When MgGeO2 [I4mm, tetragonal] is calculated with rev-vdW-DF2 (remark: without LO-TO splitting), the ω_max(Γ) is 622 cm^-1.
We ran DFT (PBEsol) on TiRhCoPb [F-43m, cubic] (remark: not the ground state; without LO-TO splitting) and found that its ω_max(Γ) is 183 cm^-1.
We ran MN15-L on Hf2TiS5Se [P3m1, trigonal] and found that its hole effective mass (harmonic mean over directions) is 0.334 m_0 and its median optical transition energy is 3.813 eV.
We ran SevenNet-l3i5 (machine-learned potential) on Na2TlAsO4 [I-42m] (remark: without LO-TO splitting) and found that its ω_max(Γ) is 740 cm^-1.
We ran DFT (r2SCAN) on ZrTiSn2Se2 [P4mm] (at 2 GPa) and found that its mean density of states in a window of roughly ±0.2 eV centred on E_F is 0.364 states/eV per atom.
We ran DFT (PBEsol) on Ni9ZnSb2 [P4/mmm, tetragonal] (remark: without LO-TO splitting) and found that its ω_max(Γ) is 275 cm^-1.
We ran SOGGA on Nb3Au2 [I4/mmm] and found that its E_form is -0.2 eV per atom.
We ran WC on AlGaN2 [P3m1, trigonal] (P3m1 order with 50% unlike pairs) (remark: doubtful: it includes the strain energy of another functional's geometry) and found that its relative energy taking the P3m1 atomic ordering with 25% unlike-species pairs as zero is 0.135 meV/atom.
When TiIrSi [Pnma, orthorhombic] is calculated with optB88-vdW, the mean density of states in a window of roughly ±0.4 eV centred on E_F is 0.655 states/eV per atom.
When Cs4RbLiO2Se [P4/mmm, tetragonal] is calculated with DFT (r2SCAN) (remark: doubtful), the hole effective mass (harmonic mean over directions) is 1.667 m_0.
When TiPtIn [P63/mmc] is calculated with PET-MAD-S 1.6 (machine-learned potential), the Hill shear modulus is 34.45 GPa, the Hill-averaged Young's modulus is 95.77 GPa, the c11 is 229.6 GPa, the c12 is 164.1 GPa, the c13 is 81.72 GPa and the c33 is 212.1 GPa.
When KAgC2N2 [R-3m, rhombohedral] is calculated with DFT (LDA), the V/N is 20 Å3/atom. Measurements on KAgC2N2 (P-31c) find a volume of 23.02 Å³/atom (diffraction).
When Mo2InGaO8 [Imm2, orthorhombic] (at 7.5 GPa) is calculated with WC, the mean density of states in a window of roughly ±0.4 eV centred on E_F is 0.367 states/eV per atom, the DOS spin polarization near E_F is 35.09 % and the largest on-site spin moment is 0.978 μB.
When B5N4Sb [Imm2] (on the lattice of B5N4As) is calculated with DFT (r2SCAN), the computed bandgap energy is 0.0 eV.
We ran DFT (r2SCAN) on Fe3CoN4 [P-43m, cubic] (+1.5% biaxial strain in the (001) plane) and found that its V/N is 9 Å3/atom.
When Mn3Ni [I4/mmm, tetragonal] is calculated with DFT (LDA), the mean density of states in a window of roughly ±0.2 eV centred on E_F is 0.957 states/eV per atom, the DOS spin polarization near E_F is 20.93 % and the largest on-site spin moment is 1.245 μB.
When C5H4N2O3Se2 [P-1, triclinic] is calculated with DD-r2SCANH, the computed minimum direct energy gap is 4.585 eV.
We ran DFT (LDA) on Ni7Sn [P-6m2, hexagonal] and found that its magnetic moment per atom is 0.2 μB/atom.
We ran DFT (r2SCAN) on TaNbSn4 [I422, tetragonal] (+3% biaxial strain in the (110) plane) and found that its unit-cell parameter a is 6.998 angstrom, its c-axis length is 5.721 angstrom, its ρ_calc is 8.885 g/cm³, its average nearest-neighbor distance ⟨d_NN⟩ is 2.946 angstrom, its minimum first-shell coordination distance d_min of Sn is 2.945 angstrom and its longest Sn–X distance (X = first-shell neighbor) is 3.757 angstrom.
When CCl3F3Si [C2/m, monoclinic] (at 1 GPa) is calculated with DFT (LDA), the V/N is 17 Å3/atom. As measured, CCl3F3Si (C2/m) at ambient pressure has a volume of 21.24 Å³/atom (diffraction).
When A15 V3Au [Pm-3n, cubic] (+1% uniaxial strain along [001]) is calculated with DFT (LDA), the V/N is 14 Å3/atom. When unstrained V3Au (Pm-3m) is measured, the volume is 15.57 Å³/atom (diffraction).
We ran DFT (r2SCAN) on Ca2Cu2AsSb [Pmma, orthorhombic] and found that its V/N is 22 Å3/atom.
When Mn2IrO4 [Imma] (Imma order with 62% unlike pairs) is calculated with MACE-MPA-0 (machine-learned potential) (remark: not the ground state; doubtful: it relaxed to a cell whose proportions differ from the given one's by over 8%), the V/N is 12 Å3/atom.
We ran DFT (PBEsol) on MgCd2SSe2 [P3m1, trigonal] and found that its computed minimum direct energy gap is 0.801 eV.